Simulation summary

At the r²SCAN level, the (110) facet of tetragonal AgCu₄Zn₅ (space group P4/mmm) (4.0 Å thick) shows a mean distance to the nearest neighbour of 2.496 Å, a distance between the film's outermost nuclei of 2.573 Å and a shortest distance between two atoms of 2.461 Å.

According to HSE, the (110) facet of tetragonal NbV₄W₅ (space group P4/mmm) (4.4 Å thick) has a density of states within about 0.2 eV of the Fermi level of 0.961 states/eV per atom.

According to GGA-PBEsol, Al substituting for Ge (site 5 of 6) in Sn5Ge6Si5 (space group P1) (1 in 12) has a substitution energy of 0.12 eV.

At the HSE level, a neutral Pd vacancy in Sr2Pd4Zn5 (space group Fmmm) (33-atom cell, from the pure elements) (remark: doubtful: it includes the strain energy of another functional's geometry) shows a formation energy of 1.87 eV.

At the PET-OMat-S (machine-learned potential) level, the Cu_Pt defect in cubic PtGaGe (space group F-43m) (site fraction 1/8) shows a substitution energy of 1.45 eV.

According to HSE, the (11-20) surface of Hg3S2Se (space group P3m1) (4.2 Å film) has a calculated smallest direct gap of 1.977 eV.

According to GGA-PBEsol, orthorhombic SrCa₂In₂Ge (space group Cmcm) has a volume of 29.4 Å³/atom.

According to GAM, a sheet of CdHgTe2 (space group P21/c) (1 layer) has an ionization potential of 5.26 eV.

At the DFT-LDA level, the Ti_Ga defect in 2H-copper gallium oxide (space group P6₃/mmc) (site fraction 1/8) (remark: doubtful) shows a net spin moment of the cell of 0.000 μB and a largest spin moment on one atom of 0.000 μB.

At the PET-MAD-S 1.6 (machine-learned potential) level, CrB-type niobium monoboride shows a volume of 11.5 Å³/atom. Experimentally, it has a volume of 11.39 Å³/atom (diffraction).

According to GGA-PBEsol, monoclinic RbCrI₃ (space group C2/m) has a magnetic moment of 0.80 μB/atom.

According to GAM, triclinic Sr₅PtAg₂ (space group P-1) has a density of states within about 0.4 eV of the Fermi level of 0.639 states/eV per atom.

According to PET-OMat-S (machine-learned potential), the Vac_Mo⁰ defect (site 2 of 3) in trigonal V₃Mo₅N₈ (space group P-3m1) (32-atom supercell, elemental reference states) has a formation energy of 1.47 eV.

According to optPBE-vdW, monoclinic Cd₂Zn₄S₂TeSe₃ (space group C2) (remark: doubtful: it includes the strain energy of another functional's geometry) has a formation energy of -0.53 eV/atom.

According to GGA-PBEsol, the Fe_Ir defect (next to 6 Sn and 3 U) in hexagonal UIrSn (space group P-62m) (11.1% Fe substitution) has a density of states within about 0.4 eV of the Fermi level of 1.870 states/eV per atom, a spin polarisation near the Fermi level of 75.68 %, a net spin moment of the cell of 17.91 μB and a largest spin moment on one atom of 1.823 μB.

According to r²SCAN, Ge substituting for B (site 1 of 2) in GaB4P5 (space group Imm2) (1 in 12) has a substitution energy of 2.18 eV.

At the MACE-MPA-0 (machine-learned potential) level, RbLuO2 (space group P63/mmc) shows a formation energy of -2.90 eV/atom.

At the r2SCAN+D3(BJ) level, a freestanding sheet of monoclinic AgGaP₂S₆ (space group C2) (1-layer) shows an ionization potential of 6.04 eV.

According to GGA-PBEsol, C substituting for Ge in thortveitite-type Sc2Ge2O7 (space group C2/m) (1 in 6) has a substitution energy of 2.78 eV.

At the DFT-LDA level, the (110) facet of orthorhombic Ga (gallium) (space group Cmcm) (10.5 Å thick) (remark: doubtful: it includes the strain energy of another functional's geometry) shows a surface energy of 0.67 J/m2. In experiments on Ga (Cmce), the mean surface energy is 0.767 J/m² (283 to 293 K).

According to HSE, the (110) facet of cubic EuHg (space group Pm-3m) (13.4 Å thick) has a magnetic moment of 3.63 μB/atom.

At the r²SCAN level, rhombohedral ScZn₃InO₆ (space group R3m) shows a lattice constant a of 3.357 Å and a lattice constant c of 41.91 Å.

According to optB88-vdW, a freestanding sheet of WReSe₂S₂ has a density of states within about 0.4 eV of the Fermi level of 0.411 states/eV per atom.

At the r2SCAN+rVV10 level, Co substituting for Ru in RuAgF6 (space group P-31c) (1 in 6) shows a substitution energy of 1.17 eV.